Simulation summary

With rSCAN, we obtain for a neutral missing Sn atom (V_Sn) (site 1 of 2) in Ge1 O8 Sn3 (Immm) (24-atom cell, from the pure elements) (remark: doubtful: it includes the strain energy of another functional's geometry) a formation energy of 13.03 eV.
Calculations on an isolated sheet of Pt2 Se4 Te4 Ti1 Zr1 with DFT-LDA (remark: doubtful) yield an ionisation energy of 5.02 eV.
With GFN1-xTB (tight binding), we obtain for C8 Si7 Sn1 (F-43m) a Voigt-Reuss-Hill Poisson ratio ν_VRH of 0.236, a theoretical Vickers hardness (H_v, empirical model) of 19.13 GPa, an isotropic aggregate V_P of 9.923 km/s, a polycrystalline shear wave velocity of 5.835 km/s and a Debye temperature derived from elastic moduli of 853.7 K.
With HSE06 hybrid DFT, we obtain for Al3 N1 P2 (P3m1) a calculated min. direct gap of 0.845 eV.
Calculations on a vanadium-on-Nb substitution in Nb1 S4 W1 (P-6m2) (1 in 4) with PBE+D3(BJ) (remark: doubtful) yield a net spin magnetic moment per cell of 1.631 Bohr magnetons.
Calculations on the (010) surface plane of Hf1 O4 Sn1 (Cmmm) (10.2 Å film) with DFT-LDA yield a CBM depth below vacuum of 6.08 eV.
With DFT (PBE), we obtain for As substituting for S (site 1 of 4) in NaLiMn2S4 (Pmm2) (12.5% As) (remark: not the ground state) a DOS near E_F (about ±0.4 eV) of 0.267 states/eV per atom, a spin polarization near E_F of 50.00 %, a net spin magnetic moment per cell of 15 Bohr magnetons and a largest local spin magnetic moment μ_spin of 3.578 Bohr magnetons.
With r2SCAN meta-GGA, we obtain for the (11-20) surface plane of C1 N2 Ti2 Zr1 (P3m1) (9.3 Å film) (remark: doubtful: it includes the strain energy of another functional's geometry) a γ_surf of 2.98 J/m².
With PET-OMat-S (machine-learned potential), we obtain for Be1 Cd2 Mg3 S8 Zn2 (Cmm2) an atomic volume of 21.8 Å³/atom.
Calculations on the (010) surface plane of Al1 Ga1 N2 (Pmc2_1) (16.5 Å film) with r2SCAN meta-GGA yield an ionisation energy of 5.98 eV.
Calculations on MgZnS2 (Pmc21) with DFT (PBEsol) yield a calculated electronic band gap of 2.49 eV.
Calculations on Ge1 Pd8 Si7 (Pm) with DFT (PBE) yield a DOS near E_F (about ±0.4 eV) of 0.295 states/eV per atom.
Calculations on the (010) surface plane of C3 Ca1 Cd2 N6 (C2/m) (5.3 Å film) with PBE0@PBE yield a calculated min. direct gap of 4.447 eV.
Calculations on the (11-20) surface plane of Mo1 N1 (P6_3/mmc) (7.0 Å film) with r2SCAN meta-GGA yield a DOS near E_F (about ±0.2 eV) of 0.563 states/eV per atom.
Calculations on the (001) surface of rock-salt ZrN (Fm-3m) (11.4 Å film) with rev-vdW-DF2 yield a work function of 2.55 eV. In experiments on ZrN (Fm-3m), the work function is 3.9 eV.
Calculations on the (111) surface plane of L12 Pt3Zn (11.2 Å film) with DFT (PBEsol) yield an average nearest-neighbor distance ⟨d_NN⟩ of 2.704 Å, a film thickness (nucleus to nucleus) of 8.964 Å and a minimum distance between any two atoms of 2.690 Å.
With MACE-MPA-0 (machine-learned potential), we obtain for a neutral missing Al atom (V_Al) (4-fold site) in Al4 Ge1 O8 (C2/m) (26-atom cell, from the pure elements) a formation energy of 11.84 eV.
Calculations on Al5 As6 Ga2 In1 P2 (Pm) with DFT (PBEsol) yield a m_h* (harmonic average over directions) of 0.302 m0 and an excess enthalpy over a mechanical mixture of Pm In3GaPAs3 and Pm Al3GaPAs3 of 3.345 meV/atom.
Calculations on Zr3Cu2Pd2Si2 (Amm2) with SevenNet-l3i5 (machine-learned potential) yield a formation energy of -0.72 eV atom⁻¹.
Calculations on ZnPtAs2 (R3m) with DFT (PBEsol) yield a unit-cell edge length a of 4.021 Å, a c of 18.48 Å, a density ρ of 7.899 g/cm3, an average nearest-neighbor distance ⟨d_NN⟩ of 2.396 Å and a minimum distance between any two atoms of 2.389 Å.
With DFT (PBEsol), we obtain for Mo1 Si8 Ta1 W1 Zr1 (P2) a formation energy of -0.49 eV atom⁻¹.
Calculations on C5 Nb1 Ta2 W3 (P1) with DFT (PBEsol) yield a DOS near E_F (about ±0.4 eV) of 0.387 states/eV per atom and an excess enthalpy over a mechanical mixture of Cm Nb3W3C5 and Cm Ta3W3C5 of -1.932 meV/atom.
Calculations on a Ga-on-Sn substitution (Ga_Sn) in Ag3 Cd1 Sn1 Zn3 (Pmm2) (1 in 4) with DFT (PBEsol) yield a unit-cell edge length a of 3.066 Å, a cell parameter along the b axis of 8.552 Å, a c of 5.367 Å, an average distance from the dopant site to its 14 nearest neighbors of 3.093 Å and a relative change in mean atomic volume of -1.338 %.
Calculations on Na2 S1 Se2 (Cmc2_1) with r2SCAN meta-GGA (remark: doubtful) yield a m_h* (harmonic average over directions) of 1.315 m0.
Calculations on the (110) surface of zinc-blende CdS (F-43m) (10.3 Å film) with HSE06@PBE yield a calculated electronic band gap of 2.42 eV. In experiments on bulk CdS (sphalerite, F-43m), the band gap is 2.42 eV (298 K).
With DFT (PBEsol), we obtain for a neutral missing Ge atom (V_Ge) in zinc-blende SnGe (32-atom cell, Sn-rich) a formation energy of 1.71 eV.
Calculations on the (11-20) surface plane of C1 Ge1 Si4 (P3m1) (7.3 Å film) with DFT (PBEsol) yield a γ_surf of 1.22 J/m².
With DFT (PBE), we obtain for the (010) surface of Ga2Al2P3As (Cm) (9.8 Å film) a γ_surf of 0.67 J/m².
With DFT (PBE), we obtain for the (11-20) surface plane of Co1 Pd1 (R-3m) (6.7 Å film) a work function of 4.48 eV.
With HSE06+D3(BJ), we obtain for the (110) surface plane of B1 LiCl (10.7 Å film) a CBM depth below vacuum of 1.30 eV.
Calculations on Zr2Si (I4/mcm) with DFT (PBEsol) yield a unit-cell edge length a of 6.548 Å and a c of 5.265 Å. In the lab, it shows a = 6.612 Å (tetragonal).
Calculations on KO3 (I4/mcm) with DFT (PBE) yield a unit-cell edge length a of 8.835 Å and a c of 7.157 Å. As measured, KO3 (I4/mcm) has a = 8.597, c = 7.08 Å (diffraction).